Computed values

(211)-oriented RhPdIn2 surface (space group #225) by r2SCAN+rVV10 → surface energy 1.45 J/m²
CdI (space group P-3m1) by r2SCAN+rVV10 → formation energy -0.48 eV per atom
GaTi4VO12 (space group #51) by r2SCAN+rVV10 → density 4.58 g/cm³, cohesive energy 6.44 eV/atom
(0001)-oriented Zr8N9 surface (space group #164) by r²SCAN → surface energy 0.45 J/m²
Pt3Cu4Be16Ge (space group #121), H interstitial (H_i) by r²SCAN → binding energy of one added H atom -1.28 eV, volume that one added H atom takes up 4.4 Å³, change of the cell's net moment with one H atom added 0.00 μB
TiNbC2 (space group R-3m), (10-14) surface by the study of adsorption in HSE06+D4 (starting from r2SCAN's structures) → adsorption energy of H by HSE06+D4 -0.08 eV
(31-1)-oriented Th3PaC4 surface (space group #12) by r2SCAN+rVV10 → work function 2.41 eV
NaBrF4 (space group I-4) by r²SCAN → density 2.74 g/cm³, energy above competing phases 62 meV/atom, cohesive energy 2.59 eV/atom
RbCa23Zr3TaO32 (space group #42) by r2SCAN0 (remark: without LO-TO splitting) → highest zone-center phonon frequency 732 cm⁻¹
(010)-oriented LiZn5Ti12O30 surface (space group #38) by r²SCAN → surface energy 0.83 J/m²
AgGaTe2 (space group #115) by r2SCAN+rVV10 → volume 30.2 Å³ per atom [experimental value: AgGaTe2 (I-42d): volume = 29.51 Å³/atom (diffraction)]
NbCuSi (space group #129), species: O2 by r²SCAN → energy given off on taking up O2 8.25 eV per molecule, mass that the first step takes up as O2 3.5 %
Sr2OSe (space group #59) by r²SCAN → bulk modulus 56 GPa
(131)-oriented LiSrAl2N3 surface (space group #12) by r²SCAN (remark: about 0.5 eV less on a face of like energy) → semilocal electron affinity 0.16 eV, semilocal ionisation energy 3.73 eV
(001)-oriented La2Au surface (space group #62) by GGA-PBEsol → work function 2.68 eV
AcP (space group Fm-3m) by r²SCAN → volume 31.4 Å³ per atom
Cu4HfTe4 (space group #121) by DD-r2SCANH with spin-orbit coupling → excess of the least direct gap over the band gap by DD-r2SCANH 0.28 eV
ZnGeN2 (space group #26) by r²SCAN → volume 11.3 Å³ per atom [experimental value: ZnGeN2 (Pna21): volume = 11.40 Å³/atom (diffraction)]
(23-50)-oriented hexagonal LaBr3 surface by r2SCAN+rVV10 → surface energy 0.25 J/m²
Al4GeSb2Te (space group #121) by r2SCAN+rVV10 → density 4.11 g/cm³, energy above competing phases 5 meV/atom, cohesive energy 3.63 eV/atom
Ba4Te3 (space group #166) by r2SCAN+rVV10 → density 4.59 g/cm³, cohesive energy 4.10 eV/atom
(001)-oriented CuMg(OH)4 surface (space group #2) by r2SCAN+U+rVV10 → ionization potential 4.42 eV
ScHf4C5 (space group #87), oxygen dissolved at low concentration by r²SCAN → heat of solution of O on C's site -6.25 eV, heat of solution of O on C's site at saturation 0.24 eV, change of volume by one atom of O on C's site -1.5 Å³
Ta2ReAl3 (space group P63/mmc) by r²SCAN → density 11.19 g/cm³, energy above competing phases 57 meV/atom, cohesive energy 6.06 eV/atom, states at Fermi level 0.32 per eV per atom
BaFe4B4 (space group P42/n) by GGA-PBEsol → volume 10.8 Å³ per atom
(103)-oriented NiPd3Pt2 surface (space group #123) by r²SCAN → surface energy 1.66 J/m²
SrPtO3 (space group #62) by HSE06 → computed least direct gap 1.72 eV, computed band gap with spin-orbit coupling 1.58 eV
Rh7AsP3 (space group #160) by r²SCAN → net magnetic moment 0.00 μB per atom
Ag3Ga4O8 (space group #166), neutral O vacancy (VO) by r²SCAN → change of the net moment by a vacancy 0.00 μB
Ni4Zn3Ge (space group C2/m) by r²SCAN → formation energy -0.24 eV per atom
CuIn2(AsF6)F8 (space group P-1) by HSE06+D3 → volume 14.3 Å³ per atom
Ta17C9N10 (space group C2/m) by r²SCAN → volume 11.2 Å³ per atom